Calculations on SiSSe (#14) with LDA (remark: doubtful: it includes the strain energy of another functional's geometry) yield an E_f of -0.55 eV atom⁻¹.
With MACE-MPA-0 (machine-learned potential), we obtain for Sc3In2Al2N7 (R-3m) an E_f of -1.04 eV atom⁻¹.
With PBEsol, we obtain for GaFrP (#71) an E_f of -0.31 eV atom⁻¹.
With mBEEF, we obtain for Nb2Si (#140) an E_f of -0.55 eV atom⁻¹.
Calculations on PdNaKS2 (#36) with r2SCAN yield an E_f of -1.04 eV atom⁻¹.
With PET-OMat-S (machine-learned potential), we obtain for MoNb5Ti2 (#139) an E_f of 0.01 eV atom⁻¹.
Calculations on benitoite-type BaSi4O9 with OFR2 (remark: doubtful: it includes the strain energy of another functional's geometry) yield an E_f of -2.87 eV atom⁻¹.
With SCAN, we obtain for Sn4AgAu2 (#166) (remark: doubtful: it includes the strain energy of another functional's geometry) an E_f of -0.11 eV atom⁻¹.
With HSE06, we obtain for AlIrLa (#62) (remark: doubtful: it includes the strain energy of another functional's geometry) an E_f of -0.92 eV atom⁻¹.
Calculations on Ru2MoZr3Si3 (#38) with MACE-MPA-0 (machine-learned potential) yield an E_f of -0.87 eV atom⁻¹.
With PBEsol, we obtain for NiPt4Sr2Ge3 (#115) an E_f of -0.70 eV atom⁻¹.
Calculations on YbPb (P4/mmm) with r²SCAN+D3(BJ) (remark: doubtful: it includes the strain energy of another functional's geometry) yield an E_f of -0.72 eV atom⁻¹. Experimentally, it has a formation enthalpy of -130 kJ/mol (300 K, direct synthesis calorimetry).
Calculations on PtNiRu6W4 (#1) with MACE-MPA-0 (machine-learned potential) yield an E_f of 0.07 eV atom⁻¹.
Calculations on Co3VSe4 (#215) with BEEF-vdW yield an E_f of -0.30 eV atom⁻¹.
With r²SCAN+rVV10, we obtain for CoW5Ta6 (#71) an E_f of -0.07 eV atom⁻¹.
Calculations on PdSmKO3 (#12) with PBEsol yield an E_f of -1.92 eV atom⁻¹.